Pb4CdS3Se2 (space group I4mm), +1.5% biaxial strain in the (110) plane
functional: DFT-PBEsol
remark: doubtful: the gap is so narrow that the bands may be crossed or inverted
theoretical band gap: 0.12 eV

Sr3CaN4H2 (space group P1)
functional: DFT-HSE06
theoretical band gap: 0.00 eV

MgCd2Zn4O7 (space group Cm), +0.5% biaxial strain in the (001) plane
functional: DFT-HSE06
theoretical band gap: 2.17 eV

Cd5Se3Te2 (space group Imm2), (010) biaxial strain, ε∥ = +1.6%, ε⊥ = 0
functional: PBEsol+D3(BJ)
theoretical band gap: 0.32 eV
experiment: CdSe0.6Te0.4 (hexagonal, P63mc): band gap 1.55 eV (film, optical absorption)